DFT results

We ran PET-OMAD-S (machine-learned potential) on P3W2 [C2/m] and found that its lowest optical phonon at the zone centre (negative if imaginary) is 103.0 cm⁻¹. When Sc6Zn6SnGe2 [C2/m] is calculated with SevenNet-l3i5 (machine-learned potential), the bulk modulus is 88 GPa. We ran r2SCAN on Hf2La2O9Si [C2/m] (remark: doubtful) and found that its hole mass (harmonic mean over directions) is 2.486 m_e. We ran vdW-DF-cx on AlGaNi3Zn2 [C2/m] (-2.4% biaxial strain in the (010) plane) and found that its density of states within about 0.2 eV of the Fermi level is 0.472 states/eV per atom. We ran PBEsol on K2Te5 [C2/m] and found that its lowest optical phonon at the zone centre (negative if imaginary) is 41.94 cm⁻¹. We ran PET-OMat-S (machine-learned potential) on CuMgSn2 [Cmcm] and found that its shear modulus (Hill average) is 7.91 GPa, its Young's modulus (Hill average) is 22.61 GPa, its Poisson's ratio (Hill average) is 0.428, its longitudinal speed of sound in a polycrystal is 3.198 km/s, its transverse speed of sound in a polycrystal is 1.131 km/s and its elastic Debye temperature is 136.9 K. When FeMn4Ta5 [P4/mmm] is calculated with PBEsol+DMFT, the largest lasting moment of a d shell in the paramagnet is 0.656 μB, the largest instantaneous moment of a d shell is 1.796 μB and the mass enhancement of the quasiparticles is 1.565. We ran SevenNet-l3i5 (machine-learned potential) on L12 ZrAl3 [Pm-3m] and found that its energy of formation is -0.50 eV/atom. Measurements on ZrAl3 (I4/mmm) find a formation enthalpy of -196 kJ/mol (Knudsen effusion). We ran r2SCAN on BaEuAg2Cu2Ge4 [C222] (-1% uniaxial strain along [001]) and found that its volume is 20.4 Å³/atom. We ran r2SCAN on ordered In4Al0.5Ga0.5P3Bi2 [C2] and found that its density of states within about 0.4 eV of the Fermi level is 0.064 states/eV per atom. We ran PBEsol+DMFT on niobium diboride [P63/mmc] and found that its largest lasting moment of a d shell in the paramagnet is 0.000 μB, its largest instantaneous moment of a d shell is 1.679 μB and its mass enhancement of the quasiparticles is 1.062. When C2Hf3S2Sc [P3m1] is calculated with PBEsol, the density of states within about 0.2 eV of the Fermi level is 0.323 states/eV per atom. When La2NiO6V [R-3] (-1% biaxial strain in the (0001) plane) is calculated with PET-OMat-S (machine-learned potential) (remark: not the ground state), the volume is 12.1 Å³/atom. When Ni3Al2 [P4/mbm] (at 6 GPa) is calculated with LDA, the calculated band gap is 0.00 eV. We ran r2SCAN on La5Zn3 [P63/mcm] (remark: doubtful: it includes the strain energy of another functional's geometry) and found that its energy of formation is -0.18 eV/atom. We ran r2SCAN on BiMnO3 [Pm-3m] and found that its density of states within about 0.2 eV of the Fermi level is 0.167 states/eV per atom and its largest spin moment on one atom is 3.401 μB. As measured, BiMnO3 (monoclinic perovskite, C2) has an ordered moment of 3.2 μB (for Mn, 20 K, neutron powder diffraction). When NaSe3Ta [Pnma] (at 3 GPa) is calculated with HISS, the volume is 24.2 Å³/atom. When Co3Pt8 [C2/m] is calculated with r2SCAN (remark: doubtful: it includes the strain energy of another functional's geometry), the energy of formation is -0.11 eV/atom. When NiOs2PdSn4Ta4 [I-4] (-1.5% biaxial strain in the (001) plane) is calculated with r2SCAN, the energy relative to the unstrained cell is 7.641 meV/atom and the mean in-plane stress, positive in tension is -4.272 GPa. When ordered Hg0.375Zn0.625S0.75Te0.25 [P3m1] is calculated with LDA (remark: doubtful: it includes the strain energy of another functional's geometry), the energy of formation is -0.53 eV/atom. When Co2NiW [P4/mmm] (-1.2% uniaxial strain along [001]) is calculated with BLYP, the mean Fermi velocity is 2.381 10⁵ m/s. We ran PBEsol on CaO6PbTe [P312] and found that its lowest optical phonon at the zone centre (negative if imaginary) is 79.16 cm⁻¹, its mean electronic relative permittivity is 4.118 and its long-wavelength refractive index (mean over directions) is 2.029. When PtSn2Te8V [P3m1] is calculated with r2SCAN+rVV10, the net moment is 0.14 μB/atom. We ran r2SCAN on AuFeSb4 [P2/m] (+1.5% biaxial strain in the (001) plane) and found that its longest distance from Fe to its first shell of neighbours is 2.583 Å and its strain normal to the (001) plane is -0.699 %.